Calculated properties

As measured, unstrained CdS (zincblende, F-43m) has a band gap of 2.4 eV (300 K, direct). Calculations on zinc-blende cadmium(II) sulfide in F-43m, No. 216 ((110) plane strained biaxially by -1.5%) with GW (G0W0@PBE) yield a theoretical lowest direct band-gap energy E_dir of 1.912 eV.
As measured, AlPO4 (P3121) has a = 4.942 Å (berlinite, 298 K, X-ray diffraction) and a density of 2.62 g/cm³ (berlinite, calculated from X-ray cell). With r2SCAN meta-GGA, we obtain for berlinite (aluminum orthophosphate) in P3121, No. 152 an a-axis lattice constant of 4.951 Å, a lattice parameter c of 10.97 Å, a ρ_calc of 2.609 g/cc and a mean nearest-neighbour distance of 1.560 Å.
In experiments on In2S3 (R-3c), the volume is 21.83 Å³/atom (diffraction). With PET-MAD-S 1.6 (machine-learned potential), we obtain for In2S3 in R-3c an atomic volume of 22.2 Å3/atom.
Experiment gives unstrained ZrCu (amorphous) a density of 7.3 g/cm³. With DFT (PBEsol), we obtain for CsCl-type ZrCu ([110] axis strained uniaxially by +0.5%) a ρ_calc of 7.657 g/cc, a mean nearest-neighbour distance of 2.790 Å, a shortest bond length from Zr to its first coordination sphere of 2.790 Å, a longest Zr bond length in the first coordination shell of 2.797 Å and an average transverse strain of -0.207 %.
Calculations on V3PtZn8 in P4/mmm with DFT (PBE) (remark: not the ground state; doubtful) yield a D(E) averaged from about 0.4 eV below to about 0.4 eV above E_F of 0.648 states/eV per atom, a spin polarization near the Fermi level of 17.31 % and a maximum local spin moment of 1.283 μB.
Calculations on scandium tantalate in Cmc21, No. 36 with DFT (PBEsol) (remark: doubtful) yield a m_e* of 2.04 mₑ.
Calculations on ordered Si0.5Ge0.5O2 in Cmmm, No. 65 with DFT (PBE) yield an atomic volume of 8.9 Å3/atom.
Calculations on In2Mn3Re3C2 in Pmmm, No. 47 with r2SCAN meta-GGA (remark: not the ground state) yield a magnetic moment per atom of 0.94 Bohr magnetons per atom.
Measurements on unstrained CdTe (F-43m) find a shear modulus of 13.9 GPa (polycrystal) and a Young's modulus of 35.9 GPa (ceramic, 298 K, hot pressed). Measurements on unstrained CdTe (zinc blende, F-43m) find a C12 of 36.5 GPa and a C44 of 19.6 GPa. Measurements on unstrained CdTe (zincblende, F-43m) find a C11 of 53.51 GPa (298 K). With DFT (PBE), we obtain for zinc-blende CdTe in F-43m (on the lattice of HgTe) a shear modulus (VRH average) of 13.45 GPa, a Young's modulus (Voigt–Reuss–Hill average) of 35.43 GPa, an elastic stiffness coefficient c11 of 43.59 GPa, an elastic stiffness coefficient c12 of 26.79 GPa and an elastic stiffness coefficient c44 of 18.42 GPa.
Calculations on copper gallium oxide in R3m, No. 160 with rev-vdW-DF2 yield a D(E) averaged from about 0.2 eV below to about 0.2 eV above E_F of 0.376 states/eV per atom and an average electron speed at the Fermi level of 1.703 10⁵ m/s.
Experiment gives K2NiF4 (I4/mmm) an ordered moment of 2 μB (K2NiF4 type, for Ni). Calculations on K2NiF4 in I4/mmm with LDA+U yield a maximum local spin moment of 1.714 μB.
Measurements on Rh (Fm-3m) find a shear modulus of 150 GPa (fcc, 293 K), a Young's modulus of 378 GPa (fcc, 293 K, dynamic), a C11 of 413 GPa (fcc, 300 K) and a C12 of 194 GPa (single crystal). With DFT (PBEsol), we obtain for fcc metallic rhodium a D(E) averaged from about 0.2 eV below to about 0.2 eV above E_F of 1.254 states/eV per atom, an average electron speed at the Fermi level of 6.267 10⁵ m/s, a shear modulus (VRH average) of 175.3 GPa, a Young's modulus (Voigt–Reuss–Hill average) of 439.8 GPa, an elastic stiffness coefficient c11 of 474.0 GPa and an elastic stiffness coefficient c12 of 210.9 GPa.
With DFT (PBEsol), we obtain for ordered CsI0.5Br0.5 in Fm-3m, No. 225 ((001) plane strained biaxially by +1.6%) a strain energy per atom of 1.893 meV atom⁻¹ and an average in-plane stress (tensile positive) of 0.463 GPa.
Calculations on NbRb3Te4 in I-42m, No. 121 with DFT (PBE) yield a m_e* of 1.23 mₑ.
Calculations on Zn3CdMg2Se6 in P3m1, No. 156 ((11-20) plane strained biaxially by -0.5%) with DFT (PBEsol) yield an atomic volume of 24.4 Å3/atom.
Calculations on a sheet of Ge2SeTe (-1% uniaxial strain in its plane, at right angles to a shortest lattice vector) with rev-vdW-DF2 yield an electron affinity (EA) of 3.88 eV.
Calculations on VBeN2 in P63/mmc, No. 194 with DFT (PBEsol) yield a ΔE_f of -0.94 eV/atom.
Calculations on a two-dimensional (2D) nanosheet of ScSbSTe2 with DFT-LDA (remark: doubtful) yield a VBM depth below vacuum of 5.39 eV.
Calculations on ordered Mg0.5Zn0.5O in R-3m, No. 166 ([0001] axis strained uniaxially by +1.2%) with MACE-MPA-0 (machine-learned potential) yield a strain energy per atom of 1.140 meV atom⁻¹ and a σ (uniaxial, tension positive) of 3.088 GPa.
Experimentally, LaNi5 (P6/mmm) has a volume of 14.42 Å³/atom (diffraction). With DFT-LDA, we obtain for CaCu5-type lanthanum pentanickel in P6/mmm, No. 191 an atomic volume of 13.3 Å3/atom.
With PET-OMAD-S+D3(BJ) (machine-learned potential), we obtain for ordered Ga0.5Al0.5As0.5Sb0.5 in R3m, No. 160 a lowest zone-centre optic mode frequency (negative when imaginary) of 53.21 cm⁻¹.
With PET-MAD-S 1.6 (machine-learned potential), we obtain for WTiO4 in Cmmm, No. 65 a lowest zone-centre optic mode frequency (negative when imaginary) of 106.7 cm⁻¹.
In experiments on SiO2 (P3221), the volume is 12.54 Å³/atom (diffraction). With MACE-MPA-0 (machine-learned potential), we obtain for SiO2 in Ima2 an atomic volume of 18.6 Å3/atom.
With DFT (PBEsol), we obtain for a sheet of SrHfS6 (remark: doubtful) a vacuum work function of 6.00 eV.
With r2SCAN meta-GGA, we obtain for ordered Hg0.5Cd0.5S0.75Se0.25 in P3m1, No. 156 a m_e* of 0.05 mₑ.
Calculations on NbTa3TiC5 in Imm2, No. 44 ([001] axis strained uniaxially by -0.75%) with DFT (PBE) yield an atomic volume of 11.0 Å3/atom.
With DFT (PBE), we obtain for AlInZnO4 in Imma, No. 74 (+3.38% shear, axes [100] and [001]) (remark: doubtful) an orientationally averaged effective hole mass (harmonic average) of 1.585 mₑ.
With DFT (PBE), we obtain for ordered MgSn0.5Si0.5N2 in I-4, No. 82 an atomic volume of 12.7 Å3/atom.
Calculations on ordered In0.75Al0.25P0.5As0.5 in Cm, No. 8 ((001) plane strained biaxially by +2%) with GW (G0W0@PBE) yield a theoretical lowest direct band-gap energy E_dir of 0.976 eV.
With PET-OMat-S (machine-learned potential), we obtain for InSc2BiN4 in P4/mmm, No. 123 ((001) plane strained biaxially by -2%) an atomic volume of 13.1 Å3/atom.
Calculations on NbScSi2 in Pmc21, No. 26 ((001) in-plane biaxial strain of -1.5%, no out-of-plane cell relaxation) with PET-OMat-S (machine-learned potential) yield a strain energy per atom of 8.255 meV atom⁻¹ and an average in-plane stress (tensile positive) of -5.525 GPa.
As measured, NbN (hexagonal epsilon, P63/mmc) has a Young's modulus of 510 GPa (ceramic, 300 K, ultrasonic measurements). As measured, NbN (hexagonal epsilon-NbN, P63/mmc) has a shear modulus of 200.5 GPa (ceramic, 300 K, ultrasonic interferometry). Calculations on WC-type NbN in P-6m2 with PET-MAD-S 1.6 (machine-learned potential) yield a shear modulus (VRH average) of 195.2 GPa, a Young's modulus (Voigt–Reuss–Hill average) of 465.5 GPa and an energy relative to the I41md phase of -30.91 meV atom⁻¹.